Calculated properties

cadmium monoantimonide [Pbca] by rev-vdW-DF2 -> isotropic shear modulus 17.8 GPa, isotropic Young's modulus 46.9 GPa, isotropic Poisson's ratio 0.315, elastic constant C11 60.7 GPa, elastic constant C12 32.7 GPa, elastic constant C13 27.7 GPa
KV2O13I3 [Ima2] by LDA -> volume 13.6 Å³ per atom; vs experiment: volume = 15.30 Å³/atom (293 K, diffraction)